DFT results

## monoclinic AlIn3Sc3N7 (Cm, No. 8)
PW91 results
remark: doubtful: it includes the strain energy of another functional's geometry
E_f: -0.80 eV per atom

## trigonal MoWS2Se2 (P3m1, No. 156), under biaxial strain of -3.6% in the (0001) plane
optB88-vdW results
theoretical band-gap energy: 0.20 eV
experiment: MoWS2Se2 (alloy, P63/mmc): optical gap = 1.74 eV (nanostructure, UV-Vis absorbance)

## cubic LiC (Fm-3m, No. 225)
WC results
N(E) within ~0.2 eV of E_F: 0.558 states/eV per atom
mean carrier speed at the Fermi energy: 5.529 10⁵ m/s

## trigonal ZnMg2O3 (P-3m1, No. 164), under biaxial strain of +0.5% in the (11-20) plane
DFT (PBEsol) results
lattice strain perpendicular to the (11-20) planes: -0.288 %

## CsCl-type CuSc
optB88-vdW results
incompressibility: 92 GPa

## Ge2Bi2SeTe4 (Cm)
r2SCAN meta-GGA results
harmonic mean of the directional hole effective masses: 0.102 m₀

## trigonal Ta2ZrC2Si (P-3m1, No. 164)
MACE-MPA-0 (machine-learned potential) results
remark: without LO-TO splitting
top zone-centre optical mode: 498 cm^-1

## trigonal S (P3_121, No. 152)
PET-OMat-S (machine-learned potential) results
incompressibility: 6 GPa
experiment: S (Fddd): bulk modulus = 7.8 GPa (298 K)

## tetragonal PbSnNa2I6 (P4/m, No. 83)
DFT (PBEsol) results
E_f: -0.89 eV per atom

## K2PdCl4 (P4/mmm), +2.4% biaxial strain in the (100) plane
r2SCAN meta-GGA results
c-axis lattice parameter: 4.175 Å
mass density: 2.566 g/cm³
average distance from each atom to its closest neighbor: 2.592 Å
shortest bond length from K to its first coordination sphere: 3.254 Å
maximum distance from K to its first-shell neighbors: 3.296 Å
lattice strain perpendicular to the (100) planes: -0.895 %
experiment: unstrained K2PdCl4 (P4/mmm): density = 2.67 g/cm³ (flotation); unstrained K2PdCl4 (tetragonal, P4/mmm): a = 7.054, c = 4.108 Å

## zinc-blende InAs (F-43m), +1% biaxial strain in the (001) plane
GFN1-xTB (tight binding) results
cell volume per atom: 28.3 Å³ per atom
experiment: unstrained InAs (F-43m): volume = 27.79 Å³/atom (diffraction)

## TiSiO4 (Cmmm), +1.5% uniaxial strain along [001]
rigid-ion Morse (force field) results
cell volume per atom: 9.4 Å³ per atom

## WMo (P2/m), +1% biaxial strain in the (001) plane
PET-OMAD-S (machine-learned potential) results
energy relative to the unstrained structure: 4.012 meV/atom
mean in-plane stress σ_∥ (positive = tensile): 4.092 GPa

## rhombohedral AlGaIn3As5 (R3m, No. 160)
r2SCAN meta-GGA results
harmonic mean of the directional hole effective masses: 0.080 m₀

## GaSn (P63/mmc)
DFT-LDA results
remark: doubtful: it includes the strain energy of another functional's geometry
E_f: 0.07 eV per atom

## pyrochlore Nb2Pb2O7
DFT (PBE) results
cell volume per atom: 14.3 Å³ per atom

## monoclinic InS (C2/m, No. 12), under biaxial strain of -0.5% in the (001) plane
PBE+D3(BJ) results
maximum distance from In to its first-shell neighbors: 2.769 Å
lattice strain perpendicular to the (001) planes: 1.132 %

## orthorhombic CuAuCsCl3 (Ama2, No. 40)
HSE06+D3(BJ) results
theoretical band-gap energy: 2.40 eV

## K3Mo2Cl9 (P63/mmc)
DFT (PBE) results
frequency of the lowest Γ-point optical mode (negative values denote imaginary frequencies): -41.92 cm^-1

## rhombohedral TaLaBa2O6 (R-3, No. 148), under biaxial strain of +1% in the (0001) plane
DFT (PBE) results
unit-cell parameter a: 6.262 Å
c-axis lattice parameter: 14.79 Å
mass density: 6.848 g/cm³
average distance from each atom to its closest neighbor: 2.214 Å
shortest bond length from O to its first coordination sphere: 2.027 Å
maximum distance from O to its first-shell neighbors: 2.027 Å

## orthorhombic Ta2O5 (Pmmn, No. 59)
DFT (PBE) results
electron band mass: 0.47 m₀

## trigonal Sc2Ge2Se5 (P-3m1, No. 164)
vdW-DF-cx results
harmonic mean of the directional hole effective masses: 0.587 m₀

## monoclinic Ir2Cl3Br3 (Pm, No. 6)
DFT-LDA results
electron band mass: 1.25 m₀

## trigonal W4S3Se5 (P3m1, No. 156), P3m1 ordered phase, 30% dissimilar pairs
PET-OMAD-S+D3(BJ) (machine-learned potential) results
E_f: -0.74 eV per atom